Compound & Symmetry & System & Method & Remark & Result & observed \\
\hline
GeSi5N8 & Pm & neutral N vacancy (site 3 of 8), 28-atom cell & DFT-LDA & doubtful & net spin moment of the cell 0.330 μB; largest spin moment on one atom 0.021 μB & - \\
PdCo$_3$Si$_4$ & R3 & Ru$_{\mathrm{Co}}$, 1/12 substitution & GGA-PBE & doubtful: it includes the strain energy of another functional's geometry & substitution energy -0.43 eV & - \\
Ag$_3$Ni & Pm$\bar{3}$m & - & GGA-PBEsol & - & mean Fermi velocity 4.754 10⁵ m/s & - \\
TaWN2 & P3m1 & neutral N vacancy (next to 3 Ta and 1 W), under +0.8% of biaxial strain in the (0001) plane, 32-atom cell & PW91 & - & density of states within about 0.4 eV of the Fermi level 0.480 states/eV per atom & - \\
MgHg2Te3 & I-4m2 & (100) surface, 6.9 Å film & HSE06@PBE & - & electron affinity 3.79 eV & - \\
ordered Cd$_{0.5}$Zn$_{0.5}$Te & P3m1 & V$_{\mathrm{Cd}}$[0], vs. pure elements, 36 atoms/cell & MACE-MPA-0+D3(BJ) (machine-learned potential) & - & formation energy 1.64 eV & - \\
InSc$_2$AlN$_4$ & I4/mmm & O$_{\mathrm{N}}$ (next to 1 Al, 1 In and 4 Sc), 1/16 substitution & GGA-PBEsol & - & substitution energy -2.48 eV & - \\
TlSe-type thallium indium diselenide(101) surface & - & 7.8 Å thin film & GGA-PBEsol & - & ionization energy 4.96 eV & - \\
fergusonite lanthanum niobate & C2/c & - & GGA-PBEsol & - & volume 13.6 Å³ per atom & volume = 13.95 Å³/atom (diffraction) \\
TaNb5N6 & P-6 & - & GGA-PBE & doubtful: it includes the strain energy of another functional's geometry & energy of mixing from TaN and NbN in the P-62m structure -6.335 meV/atom & - \\
Co$_2$SrAs$_2$ & I4/mmm & - & GGA-PBEsol & - & volume 17.6 Å³ per atom & - \\
C40 vanadium disilicide(0001) surface & - & 10.5 Å thin film & DFT-LDA & doubtful & work function 4.37 eV & VSi2 (P6222): work function = 3.2 eV (298 K) \\
Ge$_4$H & - & sheet, F substituted for the outermost H atoms & GGA-PBEsol & - & electron affinity 6.94 eV & - \\
hcp metallic rhodium(0001) surface & - & 8.8 Å thin film & GGA-PBE & - & mean distance to the nearest neighbour 2.682 Å; distance between the film's outermost nuclei 6.525 Å; shortest distance between two atoms 2.682 Å & - \\
Sn$_4$Au$_4$NiCuAg$_2$ & C2/m & - & LAK & - & density of states within about 0.4 eV of the Fermi level 0.376 states/eV per atom & - \\
Bi$_2$FeAlO$_6$ & R3, No. 146 & Zn atom occupying a Fe lattice site ($\mathrm{Zn_{Fe}}$), 1/4 substitution & GGA-PBEsol & not the ground state & lattice constant a 5.468 Å; lattice constant c 13.51 Å; mean distance from the doped site to its 6 nearest neighbours 2.106 Å; change in volume per atom -0.543 % & - \\